Calculated properties

In experiments on PbI2 (hexagonal, P-3m1), the static permittivity is 21. When PbI2 (P21/m) is calculated with r2SCAN+rVV10, the total (electronic + ionic) dielectric constant is 22.4.
When LiSrAs (Pnma, orthorhombic) is calculated with r2SCAN+rVV10, the m*_DOS,e is 0.66 mₑ, the minimum directional electron effective mass is 0.23 mₑ, the maximum directional electron effective mass is 1.32 mₑ, the splitting between the lowest and next conduction bands at the conduction band minimum is 0.47 eV, the m*_DOS,h is 0.55 mₑ and the hole effective mass in the lightest direction is 0.27 mₑ.
When ZrNiPt2 (P4/mmm) is calculated with r²SCAN, the formation enthalpy is -0.91 eV/atom.
We ran G₀W₀@r2SCAN on NaZr₂S₃Cl₃ (P31m, trigonal) and found that its smallest vertical quasi-particle gap at the G₀W₀ level with an r²SCAN reference is 4.37 eV and its lowest direct bandgap relative to the fundamental bandgap (one-shot GW from r2SCAN) is 0.06 eV.
We ran evGW0 from PBE on NaBr₂(ClO₂) (C2, monoclinic) and found that its lowest direct quasiparticle bandgap at the evGW₀ level is 3.90 eV.
When LiNi₂MnO₄ (Cmmm, orthorhombic) is calculated with r2SCAN+U, the formation enthalpy is -1.68 eV/atom.
When RbIBrCl (Pnma, orthorhombic) is calculated with r2SCAN+rVV10, the magnetization M is 0.00 μB per atom.
When Th₅Sn₃ (P6₃/mcm, hexagonal) is calculated with r²SCAN, the spin polarization P of the electric current (P < 0 for minority spin) is 0.0 %, the min. plasma freq. over all directions is 2.33 eV, the ħω_p (largest principal component) is 3.27 eV, the ρλ product is 28.6 10⁻¹⁶ Ω m², the ρλ along the best axis is 20.7 10⁻¹⁶ Ω m² and the highest ρλ among the transport axes is 35.4 10⁻¹⁶ Ω m².
When Tl₂Zr(BO₃)₂ (R3̄m, rhombohedral) is calculated with r2SCAN, averaged at 300 K, the ⟨mh*⟩ is 2.35 mₑ.
Experiment gives Lu2O3 (Ia-3) a bulk modulus of 144 GPa (powder, equation of state). When lutetium(III) oxide (Lu₂O₃) (R3̄c, rhombohedral) is calculated with r²SCAN, the compression modulus is 165 GPa.
We ran TASK on Na₂Li₄Br₃Cl₃ (P3m1, trigonal) and found that its calculated Eg^dir − Eg (TASK) is 0.00 eV.
When LiI₃·2H₂O (P1, triclinic) is calculated with r2SCAN+rVV10, the formation enthalpy is -0.91 eV/atom.
We ran r2SCAN+rVV10 on AsTeI (Pc) and found that its calculated minimum direct energy gap is 0.56 eV.
We ran r2SCAN+rVV10 on KNaO (P4/nmm, tetragonal) and found that its lowest zone-center optical phonon frequency is 94 1/cm, its highest zone-centre vibrational frequency including the LO shift is 439 1/cm, its lowest polar transverse optical phonon frequency ωTO is 94 1/cm and its static birefringence is 0.78.
We ran r2SCAN+rVV10, from the optical spectrum on SrAu₄Zn (Cmmm, orthorhombic) and found that its intraband plasma frequency is 6.37 eV.
We ran r2SCAN+rVV10 on VSeS₃ (P1̄, triclinic) (remark: or more) and found that its hole effective mass in the heaviest direction is 50 mₑ.
Measurements on TiH2 (I4/mmm) find a volume of 7.25 Å³/atom (diffraction). When epsilon-TiH2 (I4/mmm) is calculated with r²SCAN, the cell volume per atom is 7.1 A^3/atom.
In experiments on Ti2O3 (R-3c), the volume is 10.44 Å³/atom (diffraction). When dititanium trioxide (Ti₂O₃) (Pbcn, orthorhombic) is calculated with PBEsol, the cell volume per atom is 9.9 A^3/atom.
As measured, LuGa3 (Pm-3m) has a superconducting temperature of 2.3 K. When LuGa₃ (Pm3̄m, cubic) is calculated with isotropic Eliashberg theory in r2SCAN, the superconducting critical temperature Tc (isotropic Migdal–Eliashberg, r2SCAN) is 2.2 K.
We ran the Bethe-Salpeter equation (on r2SCAN's bands) on CdBr₂F₈ (P4/mcc, tetragonal) (gap: HSE06) and found that its BSE-calculated electron–hole binding energy of the lowest-lying spin-singlet exciton is 2.275 eV, its E(first non-dark singlet) − E(S1) is 1781 meV and its singlet–triplet energy gap ΔEST is 815.0 meV.
We ran r²SCAN on K₄B₁₀O₁₅(OH)₄ (C2/c, monoclinic) and found that its calculated energy band gap is 5.84 eV.
When Rh2IrH (P-3m1) is calculated with r²SCAN, the magnetization M is 0.00 μB per atom.
When Ca₄PdAs₂ (Cmmm, orthorhombic) is calculated with r2SCAN+rVV10, the formation enthalpy is -0.89 eV/atom.
We ran PBEsol, quasi-harmonic to first order on Sm2ThAlC (P42/mmc) and found that its average linear thermal expansion coefficient at 300 K (PBEsol) is 4.6 10⁻⁶/K, its mean linear CTE (300–1000 K, PBEsol) is 5.0 10⁻⁶/K, its mode-averaged Grüneisen parameter at 300 K calculated with the PBEsol functional is 0.69 and its isochoric thermal pressure coefficient at 300 K calculated with the PBEsol functional is 1.11 MPa/K.